Simulation summary

| compound | symmetry | case | theory | remark | result | expt. |
|---|---|---|---|---|---|---|
| HgAuCu4Sb2S8 | Amm2 | - | TM | doubtful: it includes the strain energy of another functional's geometry | E_form -0.09 eV/atom | - |
| Cu₂Sb₂S₅ | C2/m, no. 12 | sheet, layer count 2 | PBEsol+DMFT | - | highest long-lived on-site d-electron moment in the paramagnetic (PM) phase 0.029 Bohr magnetons; largest instantaneous d-shell magnetic moment 0.454 Bohr magnetons; quasiparticle mass enhancement factor m*/m_b 1.013 | - |
| Ba₂YSnO₆ | Fm3̄m, no. 225 | - | r2SCAN meta-GGA | - | DOS within ~0.4 eV of E_F 0.778 states/eV per atom; Hill-averaged shear modulus G_H 64.92 GPa; polycrystalline Young's modulus (Hill) 166.9 GPa; C11 252.7 GPa; C12 68.32 GPa; C44 51.17 GPa | - |
| Al2SiS | I-42d | (110) surface, 3.9 Å film | WC | doubtful: it includes the strain energy of another functional's geometry | specific surface energy 0.66 J/m2 | - |
| Ba4CaInAl5 | P-6m2 | Hg substituting for Al (4-fold site), 1 in 20 | MACE-MPA-0 (machine-learned potential) | - | substitution energy -0.04 eV | - |
| ordered GaTe₀.₂₅Se₀.₇₅ | Pmn2₁, no. 31 | Vac_Ga× center (site 3 of 4), supercell of 32 atoms | DFT-LDA | - | calculated largest gap near E_F 0.444 eV; calculated electronic gap between occupied and empty levels 0.000 eV | - |
| Au₅AgSb | P4/mmm, no. 123 | Cd_Sb center, on 1 of 4 sublattice sites | vdW-DF2 | - | DOS within ~0.4 eV of E_F 0.338 states/eV per atom | - |
| LiPrGe | P6̄2m, no. 189 | - | r2SCAN+SOC | - | largest local magnetic moment (spin contribution) 1.905 Bohr magnetons; largest single-atom μ_orb (magnitude) 0.427 Bohr magnetons | - |
| Ta₆NbN₇ | Amm2, no. 38 | Vac_N× center (site 4 of 4), supercell of 28 atoms | r2SCAN meta-GGA | - | mean outward NN displacement Δr around the defect 0.013 Å; largest displacement magnitude among host-lattice atoms 0.024 Å | - |
| GeSi₅ | P2/c, no. 13 | Ge_Si× center (site 1 of 3), 48-atom simulation cell, Ge-rich chemical potentials | DFT-LDA | doubtful: it includes the strain energy of another functional's geometry | E_form 0.00 eV | - |
| YCoAl₂ | Cmcm, no. 63 | (001) slab, 14.0 Å thin film | r2SCAN+rVV10+SOC | - | E_vac − E_F 4.10 eV | - |
| FeSi2 | Cmce | Br substituting for Fe (site 2 of 2), 1 in 16 | DD-r2SCANH | - | calculated largest gap near E_F 0.300 eV; calculated electronic gap between occupied and empty levels 0.300 eV; net μ_spin per cell 1 Bohr magnetons; largest local magnetic moment (spin contribution) 0.737 Bohr magnetons | undoped FeSi2 (Cmce): band gap = 0.87 eV (direct, optical absorption) |
| CuCd₂InSe₄ | Cm, no. 8 | (010) slab, 8.4 Å thin film | HSE06 hybrid DFT | - | calculated minimum direct band gap 1.708 eV | bulk CuCd2InSe4 (alloy, F-43m): band gap = 1.05 eV |
| PdNi2Si2 | P4/mbm | - | DFT (PBEsol) | - | DOS within ~0.4 eV of E_F 0.179 states/eV per atom | - |
| Ta₂VRu₅ | Pbam, no. 55 | (100) slab, 13.3 Å thin film | r2SCAN+SOC | - | calculated VBM–CBM gap 0.00 eV | - |
| Au₃SnSb₂ | I4/mmm, no. 139 | (100) slab, 6.0 Å thin film | r2SCAN meta-GGA | - | specific surface energy 0.62 J/m2 | - |
| As₃Se₄ | - | Sb_As center (site 1 of 2) in a sheet, on 1 of 12 sublattice sites | r2SCAN+SOC | doubtful: it includes the strain energy of another functional's geometry | substitution energy -0.23 eV | - |
| CdZnSeTe | Pm, no. 6 | - | HSE06 hybrid DFT | - | calculated largest gap near E_F 1.570 eV; calculated electronic gap between occupied and empty levels 1.570 eV | - |
| Rb4Au2O | C2/m | (010) surface, 8.7 Å film | vdW-DF-cx | - | conduction band minimum below the vacuum level 1.37 eV | - |
| BaTi₅O₁₁ (barium pentatitanate) | P2₁/c, no. 14 | Vac_O× center (site 11 of 11), supercell of 68 atoms | HSE06 hybrid DFT | - | calculated largest gap near E_F 2.904 eV; calculated electronic gap between occupied and empty levels 1.360 eV | - |
| SrHfO₃ (strontium hafnate) | Cmcm, no. 63 | Na_Sr center (4-fold site), x_Na = 12.5% | HSE06 hybrid DFT | - | calculated largest gap near E_F 5.513 eV; calculated electronic gap between occupied and empty levels 0.000 eV | undoped SrHfO3 (cubic perovskite, Pm-3m): band gap = 6.1 eV |
| NbS (niobium monosulfide) | P3̄m1, no. 164 | B_S center, on 1 of 18 sublattice sites | r2SCAN meta-GGA | - | DOS within ~0.4 eV of E_F 0.584 states/eV per atom | - |
| TaNb₂WS₈ | P6̄m2, no. 187 | - | OFR2 | - | DOS within ~0.4 eV of E_F 0.525 states/eV per atom | - |
| cubic perovskite BaFeO₃ | - | Mn_Fe center, on 1 of 7 sublattice sites | r2SCAN meta-GGA | doubtful: the cells may differ in a second way, such as a distortion that only some of them made, so their differences needn't come from the stated change | substitution energy -1.59 eV | - |
| Fe5Co3B8 | Cm | - | OFR2 | doubtful: it includes the strain energy of another functional's geometry | mixing energy relative to FeB and CoB in the Pnma structure 17.01 meV per atom | - |
| TiNbAl₂ | P4/mmm, no. 123 | Hf_Nb center, on 1 of 8 sublattice sites | HSE06 hybrid DFT | - | substitution energy 0.15 eV | - |
| CsPbBr₃ (cesium lead bromide) | Cmcm, no. 63 | (100) slab, 4.5 Å thin film | HSE06 hybrid DFT | - | specific surface energy 0.09 J/m2 | - |
| SrTiF5 | C2/c | Pb substituting for Ti, 1 in 4 | HSE06 hybrid DFT | doubtful: the run may have ended in a false, metastable or unconverged electronic or spin state | calculated electronic gap between occupied and empty levels 0.124 eV | - |
| SrLa₂Cu₆ | - | (10-10) film, thickness ≈ 13 Å, indexed as {11-20} in the underlying hexagonal cell | HISS | - | DOS within ~0.2 eV of E_F 0.629 states/eV per atom | - |
| Cd6SSeTe4 | Cm | neutral Cd vacancy (site 2 of 6), 24-atom cell, from the pure elements | HSE06 hybrid DFT | doubtful: it includes the strain energy of another functional's geometry | E_form 3.29 eV | - |
| Mg₂ZnNiO₄ | Cmmm, no. 65 | - | DFT (PBEsol) | not the ground state; doubtful: the gap is so narrow that the bands may be inverted | hole conductivity effective mass (directional harmonic mean) 0.884 m0 | - |
| Ba₂In₂Bi₂P | C2/m, no. 12 | (010) slab, 4.3 Å thin film | HSE06 hybrid DFT | - | E_vac − E_F 3.36 eV | - |